DFT results

GLLB-SC predicts that As$_3$N$_5$ in Imm2, no. 44 has an electron band mass of 0.25 m0.

DFT-PBE predicts that the point defect Nb$_{Hf}^{0}$ in HfZrNbN$_3$ in Imm2, no. 44 (30 atoms per supercell, pure elements as reference) has a formation energy E$_f$ of 1.4 eV.

DFT (LDA) predicts that the (001) magnesium oxide surface in Fm-3m, no. 225 (film 12.7 angstroms in thickness) has an electron affinity χ of 1.7 eV. Experimentally, MgO (Fm-3m) has an electron affinity of 0.85 eV.

HSE06@PBE gives a nanosheet of alpha-magnesium chloride in R-3m, no. 166 (2-layer-thick film) a computed minimum direct band gap of 7.312 eV. Measurements on bulk MgCl2 (R-3m) find a band gap of 7.5 eV (estimated from Cl K X-ray emission and absorption spectra).

revPBE predicts that a nanosheet of B$_4$C$_2$TeSe (remark: doubtful: it includes the strain energy of another functional's geometry) has a mixing enthalpy ΔH$_{mix}$ with respect to B$_2$CTe and B$_2$CSe in the same 2D structure of 8.303 meV per atom.

DFT (r2SCAN) predicts that the (11-20) GeSiCSn surface in P3m1, no. 156 (film 7.5 angstroms in thickness) has an ionization energy of 4.7 eV.

DFT-PBEsol gives the (11-20) surface of BiPd in P63/mmc (6.4 Å film) (remark: doubtful) a N(E) within ~0.2 eV of E$_F$ of 0.770 states/eV per atom.

PBE+D3(BJ) gives the point defect Bi$_{Se}$ in beta-indium monoselenide (on 1 of 16 sublattice sites) (remark: doubtful) a unit-cell parameter c of 16.93 Å and a mean distance between the dopant and its 3 nearest neighbours of 2.894 Å.

PET-OMat-S (machine-learned potential) gives the point defect Se$_{S}^{0}$ (site 3 of 3) in In$_4$S$_5$Se in C2, no. 5 (40 atoms per supercell, pure elements as reference) a formation energy E$_f$ of 0.2 eV.

DFT-PBE predicts that PtNi3Ge2Si2 in P4mm (under -1% of biaxial strain in the (001) plane) has a lattice constant a of 3.276 Å and a unit-cell parameter c of 9.869 Å.

WC predicts that the (100) NbMo$_2$ surface in Fmmm, no. 69 (film 4.8 angstroms in thickness) has a N(E) within ~0.2 eV of E$_F$ of 1.313 states/eV per atom.

r2SCAN+rVV10 gives the (100) surface of Li3PS4 in I-42m (11.1 Å film) a computed minimum direct band gap of 2.679 eV.

revPBE gives the (010) Sb$_4$S$_3$Te$_3$ surface in C2/m, no. 12 (film 4.1 angstroms in thickness) an ionization energy of 4.5 eV.

DFT-PBE predicts that a (10-10) surface slab of diniobium carbide (thickness t ≈ 8 Å) has a workfunction of 3.3 eV.

DFT (LDA) gives Co3NiSi8 in C2/m a N(E) within ~0.4 eV of E$_F$ of 0.262 states/eV per atom.

GFN1-xTB (tight binding) predicts that the point defect P$_{S}$ in MoSSe in P-6m2, no. 187 (on 1 of 8 sublattice sites) (remark: doubtful: it relaxed to a cell whose proportions differ from the given one's by over 8%) has a computed width of the largest electronic gap close to E$_F$ of 0.650 eV and a computed highest occupied to lowest unoccupied eigenvalue gap of 0.000 eV. As measured, MoSSe (P3m1) has an optical gap of 1.78 eV (film, 1 layer, 0 K, photoluminescence of the neutral exciton).

DFT-PBE predicts that the (110) TiGeSi surface in F222, no. 22 (film 4.3 angstroms in thickness) has an avg. NN distance r$_{NN}$ of 2.522 Å, a vertical distance between the film's topmost and bottommost nuclei of 3.291 Å and a shortest interatomic contact of 2.512 Å.

MACE-MPA-0+D3(BJ) (machine-learned potential) gives In$_4$Se$_3$S in Cm, no. 8 a formation enthalpy of -0.5 eV atom⁻¹.

PET-OMat-S (machine-learned potential) predicts that the (010) surface of RbTlTe in Pnma (5.1 Å film) has a γ$_{surf}$ of 0.1 J/m².

MACE-MPA-0 (machine-learned potential) gives Li$_2$Ga$_2$TaVS$_8$ in C2/m, no. 12 a formation enthalpy of -0.9 eV atom⁻¹.

PET-OMat-S (machine-learned potential) gives the point defect V$_{N}^{0}$ (next to 3 Si) in Ge$_3$Si$_3$N$_8$ in P-6, no. 174 (28 atoms per supercell, pure elements as reference) a formation energy E$_f$ of 4.5 eV.

DFT (r2SCAN) predicts that the point defect Sn$_{Al}$ (next to 1 Cu and 6 Pt) in Pt$_3$CuAl$_4$ in R3, no. 146 (dopant: Sn, 12.5%) has a N(E) within ~0.4 eV of E$_F$ of 0.247 states/eV per atom.

HSE06@PBE predicts that the (110) Ge$_2$N$_2$O surface in Cmc2$_1$, no. 36 (film 9.8 angstroms in thickness) has a computed VBM–CBM gap of 3.3 eV.

PBE+D3(BJ) gives a nanosheet of Bi$_3$Se$_4$ in R-3m, no. 166 (1 layer thick) a workfunction of 4.5 eV.

DFT (r2SCAN) predicts that a nanosheet of SnBiSbTe$_4$ in C2/m, no. 12 (1 layer thick) (remark: doubtful) has an electron affinity χ of 4.1 eV.

DFT (LDA) predicts that the point defect V$_{Al}^{0}$ in B2 cobalt aluminide (simulation box of 32 atoms) has a N(E) within ~0.4 eV of E$_F$ of 0.423 states/eV per atom.

DFT-PBEsol predicts that the (010) TiPdSi$_2$ surface in P2$_1$/m, no. 11 (film 5.3 angstroms in thickness) has a computed VBM–CBM gap of 0.0 eV.

MACE-MPA-0 (machine-learned potential) gives GaScN2 in R3m a formation enthalpy of -1.0 eV atom⁻¹.

PBE+D2 gives a nanosheet of rhombohedral GST124 (1 layer thick) an ionization energy of 4.9 eV.

r2SCAN+D4+SOC predicts that a (11-20) film of ZnSe (about 8 Å thick, with S for the outermost Se) has an electron affinity χ of 3.7 eV.

rev-vdW-DF2 gives MoPt2-type VPt$_2$ a N(E) within ~0.2 eV of E$_F$ of 0.699 states/eV per atom and an avg. Fermi velocity v$_F$ of 4.592 10⁵ m/s.

SevenNet-l3i5 (machine-learned potential) gives the point defect V$_{Ti}^{0}$ in HfTi$_2$C$_3$ in P-3m1, no. 164 (24 atoms per supercell, pure elements as reference) a formation energy E$_f$ of 8.1 eV.